Relaxed structures from a DFT study of Ca on Ta's site in LiTaO3 (R3c)

They can include metastable forms and reference structures, such as a clean host or a free molecule. Learned potentials proposed many of the starting structures, and made any amorphous part.

A periodic cell (CaLi16O48Ta15, charge -3), relaxed in r2SCAN with forces of up to 0.16 eV/Å left:
80
Lattice="5.1374 -8.8982 0 -5.1374 -8.8982 0 -5.1374 -2.9661 -9.201" pbc="T T T"
Li -5.157 -11.818 -9.19
Li -2.593 -7.459 -9.191
Li -7.649 -7.418 -9.189
Li 0.001 -11.862 -8.991
Ta -5.138 -14.833 -8.478
Ta -7.713 -10.366 -8.481
Ta -2.579 -10.398 -8.478
Ta -5.115 -5.933 -8.48
O -4.218 -19.336 -7.661
O -1.694 -11.781 -7.655
O -4.354 -4.476 -7.659
O -4.148 -16.163 -7.521
O -1.651 -15.051 -7.523
O -6.784 -15.018 -7.522
O -4.473 -13.303 -7.529
O -6.687 -11.701 -7.52
O -4.24 -10.571 -7.526
O -7.035 -8.835 -7.53
O -1.928 -8.835 -7.528
O -4.133 -7.285 -7.524
Li -5.137 -8.897 -6.909
Li -2.485 -13.348 -6.831
Li -0.039 -8.968 -6.829
Li -2.601 -4.381 -6.826
Ta -2.596 -16.304 -6.175
Ta -5.127 -11.898 -6.178
Ta -2.546 -7.396 -6.174
Ca 0.004 -11.869 -6.145
O -3.562 -17.657 -5.225
O -3.303 -14.838 -5.21
O -1.13 -13.463 -5.172
O -6.047 -13.235 -5.208
O -3.476 -12.054 -5.222
O -5.757 -10.34 -5.213
O -0.812 -10.091 -5.17
O -3.569 -8.717 -5.207
O -6.075 -7.634 -5.209
O -0.925 -7.52 -5.203
O -3.23 -5.879 -5.227
O -3.19 -3.144 -5.166
Li -7.683 -10.365 -4.57
Li -2.582 -10.368 -4.565
Li -5.129 -5.953 -4.573
Li 0.002 -5.93 -4.463
Ta -2.504 -13.36 -3.905
Ta -5.138 -8.901 -3.894
Ta -0.039 -8.948 -3.905
Ta -2.589 -4.386 -3.903
O -1.644 -18.007 -2.927
O -4.233 -13.561 -2.945
O 0.898 -13.536 -2.933
O -1.897 -11.803 -2.933
O 1.006 -10.251 -2.929
O -4.129 -10.217 -2.926
O -4.494 -7.362 -2.933
O 0.653 -7.351 -2.942
O -1.55 -5.785 -2.943
O -1.604 -14.693 -2.827
O -1.646 -9.061 -2.829
O -1.877 -2.94 -2.828
Li 0.002 -11.864 -2.266
Li -2.528 -7.358 -2.228
Li 2.505 -7.407 -2.224
Li 0.033 -3.024 -2.226
Ta -0.002 -14.844 -1.581
Ta -2.572 -10.374 -1.579
Ta 2.579 -10.382 -1.578
Ta 0.002 -5.934 -1.647
O -3.566 -11.752 -0.683
O 1.887 -8.83 -0.684
O -1.009 -7.254 -0.653
O -3.451 -6.111 -0.682
O -0.635 -4.399 -0.65
O -0.982 -16.155 -0.611
O -0.633 -13.296 -0.614
O 1.566 -11.7 -0.608
O -0.923 -10.592 -0.606
O -3.223 -8.866 -0.613
O 1.647 -6.146 -0.648
O -0.93 -1.672 -0.605

A periodic cell (CaLi16O48Ta15, charge -1), relaxed in r2SCAN with forces of up to 0.55 eV/Å left:
80
Lattice="5.1374 -8.8982 0 -5.1374 -8.8982 0 -5.1374 -2.9661 -9.201" pbc="T T T"
Li -5.172 -11.857 -9.158
Li -2.582 -7.425 -9.162
Ta -5.136 -14.85 -8.515
Ta -2.612 -10.418 -8.494
Ta -5.091 -5.931 -8.543
Ta -7.707 -10.364 -8.432
O -1.9 -11.907 -7.706
O -4.383 -4.422 -7.749
O -6.794 -15.057 -7.553
O -1.606 -15.025 -7.58
O -4.113 -7.263 -7.553
O -4.145 -19.218 -7.525
O -4.088 -16.094 -7.489
O -4.553 -13.317 -7.488
O -6.731 -11.725 -7.462
O -4.291 -10.572 -7.523
O -1.938 -8.896 -7.492
O -6.957 -8.817 -7.516
Li -7.698 -13.404 -7.081
Li -2.687 -13.468 -6.997
Li -5.091 -8.876 -6.88
Li 0.007 -8.839 -6.8
Ca -0.19 -11.749 -6.409
Ta -2.483 -16.317 -6.228
Ta -5.124 -11.861 -6.171
Ta -2.54 -7.423 -6.203
O -2.922 -14.654 -5.279
O -3.54 -17.529 -5.208
O -6.232 -13.111 -5.199
O -3.445 -12.077 -5.224
O -5.776 -10.335 -5.194
O -0.804 -10.026 -5.183
O -3.554 -8.712 -5.201
O -5.999 -7.644 -5.222
O -0.902 -7.444 -5.237
O -3.218 -5.873 -5.242
O -0.461 -13.291 -4.822
O 0.771 -12.417 -4.582
Li -2.576 -10.363 -4.564
Li -5.019 -6.138 -4.512
Li 0.045 -5.885 -4.498
Li -2.513 -19.059 -4.424
Ta -5.11 -8.918 -3.875
Ta -0.085 -8.88 -3.942
Ta -2.522 -13.337 -3.819
Ta -2.614 -4.542 -3.847
O -2.081 -2.866 -3.068
O -4.169 -13.501 -2.959
O -1.841 -11.761 -2.958
O 0.996 -10.141 -2.965
O 0.652 -7.243 -2.998
O -1.646 -17.991 -2.942
O -4.1 -10.232 -2.928
O -4.512 -7.397 -2.881
O -1.561 -5.788 -2.919
O -1.591 -14.671 -2.792
O -1.648 -9.006 -2.821
Li 0.125 -11.903 -2.721
O 1.062 -13.713 -2.624
Li 2.508 -7.42 -2.302
Li -0.025 -2.976 -2.256
Li -2.577 -7.383 -2.153
Ta -2.526 -10.365 -1.582
Ta 2.516 -10.35 -1.608
Ta 0.03 -5.989 -1.58
Ta -0.009 -14.885 -1.482
O -3.533 -11.746 -0.71
O 1.819 -8.806 -0.736
O -0.634 -4.387 -0.735
O -0.939 -1.724 -0.738
O -0.991 -16.261 -0.553
O 1.56 -11.689 -0.624
O -0.919 -10.575 -0.577
O -3.185 -8.859 -0.583
O -0.961 -7.257 -0.613
O -3.449 -6.179 -0.587
O 1.67 -6.117 -0.636
O -0.665 -13.371 -0.514
Li -2.515 -4.443 -0.069
Li 0.014 -0.111 -0.062

A periodic cell (CaLi16O48Ta15, charge -1, atomic moments summing to 1.7 μB), relaxed in r2SCAN with forces of up to 0.18 eV/Å left:
80
Lattice="5.1374 -8.8982 0 -5.1374 -8.8982 0 -5.1374 -2.9661 -9.201" pbc="T T T"
Li -2.577 -7.425 -9.15
Li -5.106 -2.997 -9.098
Ta -5.122 -14.845 -8.52
Ta -7.735 -10.364 -8.476
Ta -2.579 -10.4 -8.471
Ta -5.094 -5.925 -8.501
O -4.238 -19.297 -7.656
O -4.33 -4.458 -7.687
O -1.789 -11.829 -7.64
O -4.106 -16.122 -7.504
O -6.769 -15.064 -7.546
O -1.612 -15.025 -7.529
O -4.545 -13.289 -7.513
O -4.277 -10.552 -7.52
O -1.917 -8.877 -7.495
O -7.018 -8.82 -7.54
O -4.104 -7.27 -7.534
O -6.782 -11.693 -7.445
Li -7.654 -13.415 -7.062
Li -2.61 -13.398 -6.909
Li -5.118 -8.848 -6.896
Li -0.013 -8.897 -6.828
Ca -0.06 -11.843 -6.279
Ta -2.524 -16.331 -6.216
Ta -5.122 -11.815 -6.221
Ta -2.537 -7.403 -6.184
O -3.538 -17.6 -5.219
O -3.145 -14.74 -5.237
O -1.096 -13.536 -5.161
O -6.175 -13.148 -5.228
O -3.512 -12.07 -5.203
O -5.801 -10.332 -5.201
O -3.559 -8.719 -5.208
O -6.03 -7.637 -5.228
O -0.891 -7.488 -5.217
O -3.174 -5.871 -5.235
O -0.773 -10.094 -5.145
O 1.236 -12.245 -4.556
Li -2.576 -10.36 -4.579
Li -5.035 -6.023 -4.626
Li -5.047 -14.842 -4.517
Li 2.595 -10.238 -4.39
Ta -5.116 -8.904 -3.882
Ta -0.057 -8.888 -3.92
Ta -2.431 -4.47 -3.872
Ta -2.621 -13.342 -3.812
O -4.296 -13.53 -2.952
O -1.851 -11.802 -2.988
O 0.656 -7.265 -2.956
O -1.629 -17.996 -2.921
Li 0.129 -11.808 -2.887
O -4.099 -10.224 -2.939
O 1.046 -10.121 -2.91
O -4.525 -7.366 -2.913
O -1.599 -5.838 -2.864
O -1.872 -2.906 -2.897
O -1.637 -14.644 -2.787
O 0.995 -13.618 -2.848
O -1.637 -9.039 -2.824
Li 2.502 -7.437 -2.267
Li -2.599 -7.4 -2.208
Li 0.019 -2.96 -2.201
Ta -2.541 -10.363 -1.584
Ta 2.573 -10.357 -1.564
Ta 0.007 -5.986 -1.564
Ta -0.053 -14.865 -1.542
O -3.543 -11.752 -0.71
O 1.875 -8.81 -0.68
O -3.466 -6.116 -0.682
O -0.629 -4.399 -0.663
O -0.993 -16.205 -0.587
O -0.651 -13.341 -0.558
O 1.591 -11.689 -0.599
O -0.932 -10.576 -0.581
O -3.205 -8.854 -0.619
O -0.984 -7.28 -0.595
O 1.657 -6.122 -0.624
O -0.908 -1.674 -0.633
Li -0.001 -8.901 -0.032
Li -2.517 -4.443 -0.024

A periodic cell (CaLi16O48Ta15, charge +1), relaxed in r2SCAN with forces of up to 0.27 eV/Å left:
80
Lattice="5.1374 -8.8982 0 -5.1374 -8.8982 0 -5.1374 -2.9661 -9.201" pbc="T T T"
Li -5.105 -3.069 -9.143
Ta -5.102 -14.846 -8.52
Ta -7.721 -10.338 -8.475
Ta -5.121 -5.943 -8.528
Ta -2.544 -10.429 -8.438
O -4.385 -4.435 -7.744
O -4.201 -19.235 -7.629
O -6.772 -15.071 -7.606
O -4.536 -13.258 -7.573
O -1.728 -11.821 -7.576
O -7.006 -8.784 -7.563
O -4.11 -16.099 -7.496
O -1.628 -14.987 -7.544
O -4.244 -10.542 -7.509
O -1.914 -8.859 -7.482
O -4.123 -7.248 -7.521
Li -7.672 -13.411 -7.358
O -6.79 -11.676 -7.398
Li -2.653 -13.397 -6.982
Li -5.125 -8.833 -6.907
Li 0.008 -8.874 -6.798
Ca 0.066 -11.819 -6.276
Ta -2.51 -16.308 -6.228
Ta -5.074 -11.804 -6.235
Ta -2.527 -7.406 -6.24
O -6.013 -7.656 -5.257
O -3.183 -5.711 -5.335
O -3.55 -17.533 -5.209
O -3.011 -14.678 -5.248
O -6.005 -13.23 -5.212
O -3.443 -12.08 -5.239
O -5.759 -10.341 -5.197
O -0.733 -10.094 -5.175
O -3.542 -8.656 -5.191
O -0.924 -7.459 -5.216
O -0.678 -13.365 -4.781
Li -4.959 -6.183 -4.659
Li -4.891 -14.933 -4.592
Li -2.531 -10.368 -4.582
Li -2.481 -19.004 -4.419
O 0.305 -12.651 -3.966
Ta -2.263 -4.621 -3.959
Ta -5.108 -8.905 -3.894
Ta -0.089 -8.888 -3.917
Ta -2.643 -13.341 -3.788
O -2.073 -2.918 -3.127
O 0.958 -13.596 -3.049
O -4.529 -7.315 -2.954
O 0.654 -7.255 -2.96
O -1.638 -17.994 -2.949
O -4.287 -13.518 -2.933
O -1.953 -11.768 -2.945
O -4.137 -10.208 -2.915
O 1.003 -10.152 -2.941
O -1.596 -5.866 -2.851
O -1.667 -9.033 -2.845
O -1.661 -14.65 -2.75
Li 2.498 -7.452 -2.319
Li -0.095 -11.655 -2.186
Li -2.618 -7.435 -2.167
Li -0.017 -2.958 -2.203
Ta -2.59 -10.358 -1.585
Ta 2.543 -10.353 -1.617
Ta -0.081 -14.927 -1.522
Ta 0.076 -6.009 -1.52
O -3.555 -11.747 -0.692
O 1.56 -11.705 -0.673
O 1.91 -8.833 -0.664
O -3.461 -6.106 -0.734
O -0.636 -4.417 -0.688
O -0.93 -1.744 -0.739
O -0.6 -13.306 -0.644
O -0.926 -10.597 -0.642
O -3.204 -8.831 -0.6
O -0.95 -7.289 -0.588
O 1.702 -6.129 -0.593
O -0.964 -16.235 -0.548
Li 0.002 -8.936 -0.052
Li -2.515 -4.449 -0.057
Li -2.544 -13.331 0

A periodic cell (CaLi16O48Ta15, charge +3), relaxed in r2SCAN with forces of up to 0.24 eV/Å left:
80
Lattice="5.1374 -8.8982 0 -5.1374 -8.8982 0 -5.1374 -2.9661 -9.201" pbc="T T T"
Li -5.169 -11.842 -9.092
Li -0.072 -11.787 -9.149
Ta -5.131 -6.131 -8.633
Ta -5.073 -14.807 -8.476
Ta -2.555 -10.447 -8.489
Ta -7.761 -10.396 -8.448
O -1.612 -11.817 -7.708
O -6.742 -15.12 -7.589
O -1.596 -15.058 -7.593
O -4.072 -7.326 -7.571
O -4.07 -16.115 -7.5
O -6.665 -11.65 -7.493
O -4.168 -10.571 -7.451
O -1.789 -8.917 -7.496
O -6.957 -8.85 -7.521
O -4.152 -19.429 -7.448
O -4.524 -13.287 -7.434
O -4.186 -4.663 -7.3
Li -7.362 -13.384 -7.13
Li -2.571 -13.393 -7.148
Li -5.027 -17.847 -6.81
Li -5.059 -8.902 -6.842
Ta -2.45 -16.413 -6.308
Ta -2.445 -7.572 -6.322
Ca -0.168 -11.886 -6.058
Ta -5.123 -11.782 -6.139
O -4.428 -5.223 -5.968
O -3.186 -5.718 -5.415
O -2.916 -14.574 -5.325
O -1.67 -13.734 -5.339
O -3.582 -17.474 -5.208
O -6.299 -13.07 -5.21
O -5.786 -10.268 -5.177
O -3.559 -8.674 -5.224
O -6.047 -7.621 -5.195
O -3.563 -11.989 -5.054
O -0.799 -10.053 -5.118
O -0.976 -7.418 -5.146
Li -2.606 -10.277 -4.506
Li -0.026 -5.898 -4.454
Li -2.469 -18.897 -4.389
Li -0.326 -14.888 -4.354
Ta -0.053 -8.885 -3.886
Ta -5.068 -8.841 -3.866
Ta -2.689 -13.184 -3.65
Ta -2.439 -4.485 -3.724
O 0.877 -13.442 -3.163
O 1.082 -10.175 -2.983
O -4.486 -7.252 -2.955
O 0.695 -7.23 -2.962
O -1.582 -17.968 -2.881
O -4.359 -13.486 -2.888
O -1.828 -11.723 -2.878
O -4.057 -10.148 -2.908
O -1.607 -5.829 -2.85
O -1.918 -2.892 -2.902
O -1.622 -14.57 -2.839
O -1.611 -8.992 -2.755
Li -2.525 -16.274 -2.329
Li -5.134 -11.726 -2.289
Li 0.085 -11.809 -2.238
Li -2.604 -7.384 -2.169
Ta 0.003 -14.805 -1.564
Ta 2.599 -10.303 -1.557
Ta -2.526 -10.28 -1.52
Ta 0.088 -6.077 -1.536
O -0.56 -13.223 -0.667
O 1.873 -8.789 -0.663
O -0.986 -16.103 -0.634
O -3.556 -11.679 -0.634
O 1.591 -11.645 -0.621
O -0.977 -7.288 -0.597
O -3.466 -6.102 -0.631
O 1.692 -6.082 -0.571
O -0.669 -4.451 -0.647
O -0.887 -1.687 -0.596
O -0.924 -10.529 -0.525
O -3.278 -8.835 -0.531
Li -2.475 -13.284 -0.039
Li 2.558 -13.321 -0.045

A periodic cell (CaLi16O48Ta15, charge -2, atomic moments summing to 0.8 μB), relaxed in r2SCAN with forces of up to 0.54 eV/Å left:
80
Lattice="5.1374 -8.8982 0 -5.1374 -8.8982 0 -5.1374 -2.9661 -9.201" pbc="T T T"
Li -5.137 -11.838 -9.166
Li -2.589 -7.467 -9.174
Li -0.033 -11.873 -8.989
Ta -5.14 -14.832 -8.466
Ta -7.737 -10.397 -8.47
Ta -2.578 -10.393 -8.479
Ta -5.094 -5.937 -8.502
O -1.695 -11.786 -7.666
O -4.361 -4.475 -7.661
O -4.221 -19.34 -7.629
O -1.64 -15.062 -7.566
O -4.134 -16.14 -7.498
O -6.786 -15.012 -7.519
O -4.474 -13.296 -7.521
O -6.695 -11.703 -7.505
O -4.235 -10.58 -7.517
O -7.013 -8.851 -7.528
O -1.926 -8.836 -7.53
O -4.121 -7.285 -7.533
Li -2.53 -13.356 -6.91
Li -5.091 -8.907 -6.905
Li -0.045 -8.953 -6.812
Li -2.609 -4.386 -6.815
Ta -2.524 -16.364 -6.239
Ta -5.122 -11.892 -6.166
Ta -2.546 -7.4 -6.175
Ca -0.021 -11.881 -6.141
O -3.551 -17.6 -5.22
O -3.136 -14.765 -5.235
O -1.206 -13.59 -5.231
O -6.047 -13.236 -5.198
O -3.468 -12.048 -5.194
O -5.758 -10.345 -5.203
O -0.787 -10.091 -5.16
O -3.562 -8.72 -5.206
O -6.039 -7.65 -5.227
O -0.917 -7.515 -5.213
O -3.232 -5.882 -5.229
O -3.214 -3.154 -5.165
Li 2.578 -10.365 -4.567
Li -2.579 -10.348 -4.598
Li -5.1 -6.015 -4.546
Li -0.029 -5.94 -4.454
Ta -5.132 -8.914 -3.888
Ta -0.043 -8.938 -3.914
Ta -2.594 -4.376 -3.91
Ta -2.6 -13.331 -3.796
O 0.874 -13.541 -2.955
O 0.654 -7.317 -2.972
O -1.637 -18.002 -2.927
O -4.264 -13.534 -2.94
O -1.847 -11.802 -2.949
O -4.107 -10.223 -2.927
O 1.014 -10.224 -2.933
O -4.51 -7.356 -2.934
O -1.562 -5.782 -2.934
O -1.635 -14.656 -2.802
O -1.641 -9.045 -2.824
O -1.894 -2.939 -2.831
Li -2.558 -7.349 -2.263
Li 0.04 -11.848 -2.229
Li 2.5 -7.403 -2.226
Li -0.007 -2.988 -2.201
Ta 0.002 -14.839 -1.57
Ta -2.558 -10.356 -1.576
Ta 2.577 -10.37 -1.58
Ta -0.039 -5.979 -1.612
O -3.547 -11.755 -0.7
O 1.884 -8.823 -0.685
O -3.456 -6.115 -0.669
O -0.631 -4.411 -0.666
O -0.99 -16.15 -0.616
O -0.623 -13.291 -0.601
O 1.555 -11.689 -0.617
O -0.92 -10.585 -0.602
O -3.232 -8.869 -0.599
O -1.014 -7.283 -0.638
O 1.63 -6.147 -0.65
O -0.918 -1.68 -0.626
Li -2.515 -4.426 -0.044

A periodic cell (CaLi16O48Ta15, atomic moments summing to 0.9 μB), relaxed in r2SCAN with forces of up to 0.43 eV/Å left:
80
Lattice="5.1374 -8.8982 0 -5.1374 -8.8982 0 -5.1374 -2.9661 -9.201" pbc="T T T"
Li -2.565 -7.411 -9.167
Ta -5.123 -14.849 -8.517
Ta -2.584 -10.422 -8.47
Ta -7.702 -10.342 -8.472
Ta -5.103 -5.935 -8.536
O -4.363 -4.435 -7.745
O -4.178 -19.199 -7.617
O -6.784 -15.058 -7.569
O -1.613 -15.001 -7.558
O -1.808 -11.859 -7.639
O -4.097 -16.098 -7.5
O -4.555 -13.288 -7.525
O -4.272 -10.566 -7.528
O -1.935 -8.874 -7.489
O -6.976 -8.796 -7.546
O -4.118 -7.259 -7.544
O -6.765 -11.695 -7.444
Li -7.668 -13.41 -7.192
Li -2.675 -13.428 -6.995
Li -5.107 -8.861 -6.888
Li 0 -8.835 -6.818
Ca -0.038 -11.764 -6.394
Ta -2.499 -16.312 -6.229
Ta -5.127 -11.839 -6.2
Ta -2.54 -7.411 -6.221
O -3.002 -14.674 -5.264
O -3.229 -5.8 -5.27
O -3.538 -17.541 -5.214
O -6.191 -13.135 -5.208
O -3.463 -12.081 -5.232
O -5.77 -10.323 -5.21
O -0.76 -10.059 -5.199
O -3.548 -8.69 -5.202
O -6.01 -7.64 -5.238
O -0.918 -7.454 -5.231
O -0.633 -13.325 -4.867
Li -5.023 -14.837 -4.55
Li -2.546 -10.363 -4.587
Li -5.027 -6.155 -4.559
Li -2.48 -19.031 -4.412
O 0.401 -12.522 -4.297
Ta -5.106 -8.912 -3.885
Ta -0.075 -8.886 -3.932
Ta -2.496 -4.588 -3.863
Ta -2.602 -13.333 -3.822
O -2.074 -2.873 -3.102
O -1.9 -11.771 -2.965
O 1.001 -10.153 -2.955
O 0.66 -7.244 -2.98
O -1.639 -17.987 -2.947
O -4.236 -13.508 -2.945
O -4.12 -10.224 -2.925
O -4.514 -7.359 -2.923
O -1.558 -5.823 -2.911
O -1.588 -14.641 -2.808
O -1.654 -9.027 -2.849
O 1.095 -13.651 -2.674
Li 0.019 -11.813 -2.393
Li 2.521 -7.437 -2.312
Li -2.591 -7.422 -2.177
Li -0.029 -2.962 -2.236
Ta -2.553 -10.367 -1.592
Ta 2.533 -10.353 -1.617
Ta 0.065 -5.993 -1.556
Ta -0.039 -14.896 -1.51
O -3.543 -11.749 -0.708
O 1.868 -8.818 -0.702
O -3.441 -6.149 -0.668
O -0.636 -4.402 -0.712
O -0.93 -1.732 -0.738
O -0.979 -16.242 -0.564
O -0.646 -13.347 -0.563
O 1.564 -11.689 -0.639
O -0.911 -10.6 -0.628
O -3.184 -8.848 -0.606
O -0.95 -7.273 -0.615
O 1.698 -6.116 -0.628
Li -2.517 -4.436 -0.059
Li -5.104 -8.999 -0.047
Li -0.008 -8.916 -0.004

A periodic cell (CaLi16O48Ta15, charge +2, atomic moments summing to 0.9 μB), relaxed in r2SCAN with forces of up to 0.26 eV/Å left:
80
Lattice="5.1374 -8.8982 0 -5.1374 -8.8982 0 -5.1374 -2.9661 -9.201" pbc="T T T"
Li -2.593 -16.312 -9.165
Li -5.185 -11.837 -9.12
Li -0.025 -11.768 -9.132
Ta -5.155 -6.126 -8.61
Ta -5.065 -14.802 -8.486
Ta -2.552 -10.465 -8.493
Ta -7.726 -10.332 -8.449
O -1.606 -11.808 -7.687
O -6.734 -15.134 -7.597
O -4.08 -7.325 -7.557
O -4.173 -19.404 -7.534
O -4.075 -16.129 -7.536
O -1.595 -15.01 -7.532
O -6.681 -11.647 -7.512
O -4.182 -10.557 -7.47
O -1.785 -8.927 -7.51
O -7.015 -8.798 -7.506
O -4.531 -13.285 -7.44
O -4.13 -4.673 -7.312
Li -7.324 -13.405 -7.068
Li -2.547 -13.347 -6.931
Li -5.124 -8.876 -6.853
Li -5.006 -17.83 -6.844
Ta -2.445 -7.593 -6.329
Ta -2.519 -16.298 -6.21
Ta -5.141 -11.759 -6.159
Ca -0.064 -11.843 -6.082
O -4.364 -5.198 -5.968
O -3.14 -5.754 -5.41
O -1.446 -13.449 -5.258
O -3.595 -17.539 -5.227
O -3.203 -14.731 -5.203
O -6.332 -13.047 -5.233
O -5.807 -10.245 -5.198
O -3.561 -8.691 -5.227
O -6.065 -7.597 -5.181
O -0.972 -7.43 -5.152
O -3.621 -11.991 -5.065
O -0.824 -10.065 -5.128
Li -5.093 -14.792 -4.55
Li -2.612 -10.334 -4.499
Li -2.462 -18.892 -4.392
Li -0.342 -14.823 -4.388
Ta -0.058 -8.91 -3.896
Ta -5.068 -8.833 -3.875
Ta -2.672 -13.26 -3.738
Ta -2.426 -4.499 -3.717
O 0.897 -13.448 -3.156
O 1.082 -10.203 -2.991
O -4.474 -7.261 -2.958
O -1.584 -17.978 -2.884
O -4.373 -13.515 -2.908
O -1.889 -11.763 -2.89
O -4.077 -10.148 -2.91
O 0.693 -7.284 -2.931
O -1.611 -5.853 -2.851
O -1.893 -2.907 -2.891
O -1.611 -14.607 -2.84
O -1.612 -9.015 -2.767
Li -2.528 -16.293 -2.323
Li -5.097 -11.758 -2.327
Li 0.037 -11.824 -2.256
Li -2.593 -7.408 -2.145
Ta -0.001 -14.809 -1.575
Ta 2.608 -10.322 -1.557
Ta 0.108 -6.062 -1.564
Ta -2.539 -10.297 -1.528
O -0.564 -13.228 -0.684
O 1.879 -8.801 -0.668
O -3.46 -6.092 -0.66
O -0.98 -16.112 -0.633
O -3.575 -11.674 -0.618
O 1.6 -11.659 -0.625
O -0.915 -10.545 -0.556
O -3.249 -8.824 -0.56
O -0.972 -7.264 -0.601
O 1.7 -6.082 -0.583
O -0.675 -4.453 -0.618
O -0.89 -1.677 -0.576
Li -2.478 -13.275 -0.063

A periodic cell (CaLi16O48Ta15, charge +1), relaxed in r2SCAN with forces of up to 0.24 eV/Å left:
80
Lattice="5.1374 -8.8982 0 -5.1374 -8.8982 0 -5.1374 -2.9661 -9.201" pbc="T T T"
Li -2.657 -16.318 -9.168
Li -5.207 -11.883 -9.126
Li -0.083 -11.738 -9.112
Ta -5.202 -6.141 -8.614
Ta -5.181 -14.828 -8.469
Ta -2.614 -10.434 -8.529
Ta -7.75 -10.375 -8.418
O -1.672 -11.777 -7.685
O -4.246 -19.414 -7.598
O -1.852 -8.873 -7.553
O -4.122 -7.359 -7.601
O -4.139 -16.109 -7.492
O -6.811 -15.028 -7.504
O -1.627 -15.003 -7.497
O -4.532 -13.271 -7.539
O -6.666 -11.664 -7.469
O -4.213 -10.55 -7.48
O -7.075 -8.819 -7.49
O -4.272 -4.7 -7.298
Li -2.652 -13.36 -7.158
Li -7.51 -13.252 -6.761
Li 0.06 -8.953 -6.823
Li -5.167 -8.915 -6.849
Ta -2.511 -7.581 -6.313
Ta -2.574 -16.284 -6.173
Ta -5.101 -11.86 -6.168
Ca -0.074 -11.835 -6.073
O -4.598 -5.31 -6.015
O -3.376 -5.805 -5.373
O -3.362 -12.077 -5.253
O -3.622 -17.549 -5.203
O -3.079 -14.666 -5.218
O -6.058 -13.205 -5.189
O -5.746 -10.35 -5.175
O -3.598 -8.698 -5.219
O -6.089 -7.651 -5.181
O -1.024 -7.474 -5.169
O -0.832 -10.048 -5.143
O -3.227 -3.114 -5.125
Li -2.583 -19.182 -4.602
Li -2.606 -10.343 -4.524
Li -0.092 -5.95 -4.544
Li -0.092 -15.033 -4.278
Ta -5.153 -8.908 -3.864
Ta -0.067 -8.927 -3.88
Ta -2.787 -13.304 -3.757
Ta -2.542 -4.258 -3.829
O -1.546 -14.566 -3.009
O 0.906 -13.528 -2.954
O -1.901 -11.798 -2.971
O 0.664 -7.265 -2.977
O -1.58 -5.781 -2.954
O -1.643 -17.998 -2.88
O -4.109 -10.211 -2.922
O 1.008 -10.201 -2.91
O -4.52 -7.342 -2.926
O -4.332 -13.424 -2.822
O -1.66 -9.027 -2.781
O -1.845 -2.892 -2.763
Li -2.574 -16.257 -2.297
Li -2.616 -7.344 -2.281
Li -0.017 -11.832 -2.24
Li -5.132 -11.732 -2.202
Ta 0.013 -14.794 -1.569
Ta -2.581 -10.318 -1.553
Ta -0.079 -6.079 -1.63
Ta 2.55 -10.343 -1.535
O -1.068 -16.102 -0.697
O 1.824 -8.812 -0.653
O 1.583 -6.114 -0.653
O -0.66 -13.275 -0.618
O -3.632 -11.699 -0.639
O 1.546 -11.676 -0.594
O -0.95 -10.595 -0.6
O -1.048 -7.314 -0.619
O -3.494 -6.126 -0.633
O -0.751 -4.466 -0.609
O -3.269 -8.888 -0.528
O -0.934 -1.665 -0.528
Li 2.52 -4.463 -0.07

A periodic cell (CaLi16O48Ta15, charge -3), relaxed in r2SCAN with forces of up to 0.16 eV/Å left:
80
Lattice="5.1374 -8.8982 0 -5.1374 -8.8982 0 -5.1374 -2.9661 -9.201" pbc="T T T"
Li -5.149 -11.815 -9.166
Li -7.657 -7.428 -9.178
Li -2.606 -7.444 -9.178
Li -0.003 -11.865 -9.126
Ta -5.142 -14.83 -8.503
Ta -7.726 -10.365 -8.491
Ta -2.578 -10.401 -8.485
Ta -5.112 -5.922 -8.486
O -4.231 -19.274 -7.669
O -1.739 -11.822 -7.674
O -4.298 -4.486 -7.679
O -4.13 -16.132 -7.494
O -6.773 -15.044 -7.494
O -1.616 -15.01 -7.475
O -4.507 -13.293 -7.506
O -6.729 -11.681 -7.478
O -4.252 -10.574 -7.523
O -1.919 -8.879 -7.482
O -7.038 -8.813 -7.531
O -4.121 -7.289 -7.524
Li -2.588 -13.357 -6.88
Li -5.141 -8.895 -6.916
Li -0.011 -8.892 -6.83
Li -2.565 -4.431 -6.812
Ca -0.003 -11.868 -6.288
Ta -2.574 -16.307 -6.182
Ta -5.139 -11.876 -6.178
Ta -2.56 -7.408 -6.176
O -3.564 -17.632 -5.217
O -3.253 -14.796 -5.211
O -6.096 -13.215 -5.207
O -3.491 -12.061 -5.217
O -5.775 -10.332 -5.202
O -3.569 -8.727 -5.195
O -6.066 -7.622 -5.198
O -0.917 -7.57 -5.204
O -3.212 -5.886 -5.218
O -1.015 -13.339 -5.007
O -0.764 -10.22 -5.038
O -3.327 -3.125 -5.043
Li -2.564 -19.241 -4.575
Li -2.599 -10.39 -4.557
Li -5.1 -5.96 -4.552
Li 0 -5.931 -4.484
Ta -2.527 -13.371 -3.894
Ta -5.14 -8.897 -3.87
Ta -0.038 -8.923 -3.886
Ta -2.572 -4.397 -3.882
Li -0.017 -11.874 -3.45
O -1.641 -18.016 -2.909
O 0.907 -13.561 -2.912
O -4.252 -13.543 -2.92
O -1.932 -11.785 -2.921
O -4.123 -10.201 -2.91
O 1.025 -10.235 -2.92
O -4.513 -7.354 -2.92
O 0.673 -7.336 -2.925
O -1.55 -5.807 -2.925
O -1.633 -14.685 -2.789
O -1.63 -9.037 -2.795
O -1.868 -2.96 -2.798
Li -2.562 -7.362 -2.215
Li 2.521 -7.428 -2.205
Li 0.041 -2.992 -2.206
Ta -0.017 -14.806 -1.567
Ta -2.538 -10.383 -1.569
Ta 2.549 -10.403 -1.569
Ta 0.001 -5.931 -1.628
O -3.562 -11.752 -0.687
O 1.876 -8.831 -0.688
O -3.455 -6.099 -0.683
O -0.991 -16.16 -0.608
O -3.225 -8.848 -0.614
O -1 -7.248 -0.623
O 1.642 -6.139 -0.62
O -0.639 -4.404 -0.622
O -0.924 -1.677 -0.607
O -0.664 -13.329 -0.534
O 1.605 -11.7 -0.53
O -0.946 -10.551 -0.527
